Formula & Symmetry & System & Theory & Remark & Result & lab value \\
\hline
WMo3C4 & Cm & - & HSE06 & - & volume 11.0 Å³/atom & - \\
V2CuO6 & P-1 & uniaxial [001] strain of +0.5% & HSEsol & - & largest spin moment on one atom 0.739 μB & unstrained V2CuO6 (triclinic, P-1): ordered moment = 0.7 μB (for Cu, 0 K, powder neutron diffraction with NMR extrapolation) \\
CaO2 & C2/c & uniaxial [010] strain of +2% & HSE06+BSE & - & binding energy of the lowest direct exciton 2.008 eV; energy of the lowest bright exciton 4.780 eV; refractive index at 589 nm with excitons 1.861 & unstrained CaO2 (tetragonal, I4/mmm): refractive index = 1.895 (at 589 nm) \\
W4TiSc & F-43m & - & r²SCAN & - & density of states within about 0.2 eV of the Fermi level 0.729 states/eV per atom & - \\
B4P2AsSb & Amm2 & under an applied pressure of 10 GPa & r²SCAN & - & calculated band gap 0.69 eV & - \\
NiLaGe & I4_1md & - & optB86b-vdW & doubtful: it includes the strain energy of another functional's geometry & formation energy -0.76 eV/atom & - \\
TaTi4VC3 & P3m1 & - & PBEsol & - & lowest optical phonon at the zone centre (negative if imaginary) -85.54 cm⁻¹ & - \\
AlAgCo2 & P3m1 & - & r2SCAN+rVV10 & - & net magnetic moment 0.91 μB/atom & - \\
Pb4BeSSe4 & R3m & - & r²SCAN & - & density 6.103 g/cm³; mean distance to the nearest neighbour 2.648 Å; lattice constant a 3.959 Å; lattice constant c 71.30 Å; mean distance from the Pb site to its 4 nearest neighbours 2.993 Å & - \\
In2Pb2STe4 & R3m & - & LDA & - & density of states within about 0.2 eV of the Fermi level 0.264 states/eV per atom & - \\
AlCuLu & P6_3/mmc & - & HSE06 & - & formation energy -0.41 eV/atom & - \\
wurtzite BeSe & P63mc & - & PBEsol & - & volume 16.9 Å³/atom & - \\